Computed values

formula  space group  system  theory  remark  result  expt.
monoclinic SnWTeSe<sub>3</sub>  C2/m  -  DFT (LDA)  doubtful: it includes the strain energy of another functional's geometry  ΔH<sub>f</sub> -0.20 eV per atom  -
monoclinic VNbO<sub>5</sub>  Cm  (010) slab, d<sub>slab</sub> = 5.6 Å  RPBE  -  EA 4.85 eV  -
rhombohedral Sc<sub>2</sub>SeTe<sub>2</sub>  R-3m  2D sheet, layer number N = 1  optB88-vdW  doubtful: it includes the strain energy of another functional's geometry  ΔH<sub>f</sub> -1.38 eV per atom  -
wurtzite AlSb  -  (11-20) slab, d<sub>slab</sub> = 8.8 Å  PBE+D3(BJ)  doubtful: it includes the strain energy of another functional's geometry  γ<sub>surf</sub> 0.67 J m-2  -
rock-salt ZrC  -  (001) slab, d<sub>slab</sub> = 14.0 Å  rSCAN  -  DOS within ~0.2 eV of E<sub>F</sub> 0.151 states/eV per atom  -
orthorhombic NiK<sub>2</sub>As<sub>2</sub>  Cmcm  -  PET-OMat-S (machine-learned potential)  -  Hill-averaged shear modulus G<sub>H</sub> 12.09 GPa; Young's modulus (Voigt–Reuss–Hill average) 30.14 GPa; Hill-averaged Poisson ratio 0.246; aggregate compressional wave velocity V<sub>P</sub> 3.205 km/s; transverse wave speed c<sub>T</sub> in a polycrystalline solid 1.860 km/s; Debye temperature from elastic constants 204.2 K  -
monoclinic Si<sub>2</sub>CGe  Cm  neutral C-site vacancy (V<sub>C</sub>) (site 1 of 3), supercell of 36 atoms  DFT (LDA)  -  average outward movement of the atoms coordinating the defect site -0.202 Å; largest atomic shift in the host crystal 1.194 Å  -
hexagonal AgNi  P-6m2  (11-20) slab, d<sub>slab</sub> = 9.6 Å  DFT-PBE  -  DOS within ~0.2 eV of E<sub>F</sub> 1.122 states/eV per atom; largest single-site spin moment (m<sub>max</sub>) 0.463 Bohr magnetons  -
NiSi  Pmmn  (001) surface, 9.4 Å film  DFT-PBE  -  electron work function 4.66 eV  NiSi (Pnma): work function 4.84 eV
orthorhombic TiSi  Cmmm  (100) slab, d<sub>slab</sub> = 10.9 Å  PET-MAD-S 1.6 (machine-learned potential)  -  γ<sub>surf</sub> 1.73 J m-2  -
PdNiSi2  Pmn21  Co substituting for Pd, 1 in 8  DFT-PBEsol  -  energy of substitution -0.34 eV  -
vacancy-ordered double perovskite Cs2SnCl6  Fm-3m  -  DFT (LDA)  -  calculated direct band gap 2.439 eV  optical gap 4.53 eV (powder, diffuse reflectance)
monoclinic ordered W<sub>0.6</sub>Mo<sub>0.4</sub>  C2/m  (110) slab, d<sub>slab</sub> = 4.2 Å  DFT-PBEsol  -  electron work function 4.36 eV  -
ordered MoSe<sub>0.25</sub>S<sub>1.25</sub>Te<sub>0.5</sub>  -  2D sheet  DFT-PBEsol  -  ΔE<sub>mix</sub> vs. isostructural 2D Mo<sub>2</sub>S<sub>3</sub>Te and 2D Mo<sub>2</sub>Se<sub>3</sub>Te 2.842 meV atom⁻¹  -
CuAuSn  -  (001) film, about 13 Å thick, with Pb for the outermost Sn  PW91  doubtful  electron work function 4.04 eV  -
rhombohedral Ni<sub>3</sub>CoMoSi<sub>7</sub>  R3m  neutral Mo on the Si site (Mo<sub>Si</sub>) (site 7 of 7), supercell of 36 atoms  DFT (r2SCAN)  -  DOS within ~0.4 eV of E<sub>F</sub> 0.437 states/eV per atom  -
Cs2SnBr2I4  I4/mmm  Te substituting for Br, 1 in 8  PBE0  doubtful  calculated max. energy gap near E<sub>F</sub> 0.950 eV; net spin magnetisation per cell 3 Bohr magnetons  Cs2SnBr2I4 (alloy, Fm-3m): band gap 1.4 eV (film, from diffuse reflectance spectra)
trigonal HfSiC<sub>2</sub>  P3m1  As substitutional on C (As<sub>C</sub>) (next to 1 Si), 1/16 substitution  PBE0  doubtful  calculated max. energy gap near E<sub>F</sub> 1.069 eV  -
tetragonal Al<sub>11</sub>Ni<sub>2</sub>TaTi<sub>2</sub>  P4mm  neutral Al-site vacancy (V<sub>Al</sub>) (site 7 of 7), 32-atom simulation cell, with respect to the elemental phases  DFT-PBEsol  doubtful: it includes the strain energy of another functional's geometry  formation energy 0.55 eV  -
rhombohedral Al<sub>2</sub>GaScO<sub>6</sub>  R3  -  PBE0  -  calculated energy gap 7.23 eV  -
monoclinic ordered Li<sub>2</sub>Si<sub>0.5</sub>Ge<sub>0.5</sub>O<sub>3</sub>  Cm  -  rigid-ion Morse (force field)  -  V/N 10.5 Å^3/atom  -
alpha-quartz GeO2  P3221  (0001) surface, 9.6 Å film  PBE0@PBE  -  calculated direct band gap 6.109 eV  bulk GeO2 (hexagonal, quartz type, P3121): band gap 6.6 eV
triclinic Fe<sub>2</sub>SbAsS<sub>2</sub>  P-1  (001) slab, d<sub>slab</sub> = 10.8 Å  SCAN  doubtful: it includes the strain energy of another functional's geometry  γ<sub>surf</sub> 1.14 J m-2  -
TiTaSi4  F222  (110) surface, 8.3 Å film  DFT-PBE  -  DOS within ~0.2 eV of E<sub>F</sub> 0.529 states/eV per atom  -
Co  -  (001)-oriented slab, approx. thickness 12 Å, Cu instead of the outermost Co  DFT-PBE  -  magnetic moment 1.18 μ_B/atom  -
wurtzite Si<sub>0.5</sub>Ge<sub>0.5</sub>  P6<sub>3</sub>mc  (10-10) slab, H-passivated thin film, t = 16.9 Å  HSE06@PBE  -  calculated energy gap 1.26 eV  Si0.5Ge0.5 (alloy, amorphous): optical gap 1.43 eV (film, hydrogenated a-Si,Ge:H, about 50 at.% Ge, magnetron sputtered, Tauc plot)
trigonal ordered Sn<sub>0.375</sub>Si<sub>0.625</sub>  P3m1  Mg substitutional on Si (Mg<sub>Si</sub>) (site 3 of 5), 1/20 substitution  DFT-PBE  -  energy of substitution 1.02 eV  -
hexagonal Co<sub>2</sub>Mg  P6<sub>3</sub>/mmc  (10-10) slab, d<sub>slab</sub> = 8.2 Å  DFT-PBEsol  -  mean nearest-neighbour distance 2.434 Å; slab thickness d between the centres of the outermost atoms 6.910 Å; shortest nearest-neighbor distance 2.276 Å  -
K4I2BrCl  I4/mmm  -  WC  -  harmonic average of the effective mass of holes over crystal directions 0.685 m₀  -
monoclinic WAs<sub>2</sub>  C2/m  (100) slab, d<sub>slab</sub> = 8.0 Å  DFT-PBEsol  doubtful: it includes the strain energy of another functional's geometry  γ<sub>surf</sub> 1.39 J m-2  -
SnGe3  P3m1  -  optB86b-vdW  -  calculated gap between the highest occupied and lowest unoccupied levels 0.000 eV  -
tetragonal PdF<sub>2</sub>  -  (001) slab, d<sub>slab</sub> = 8.7 Å  DFT-PBEsol  -  electron work function 5.47 eV  -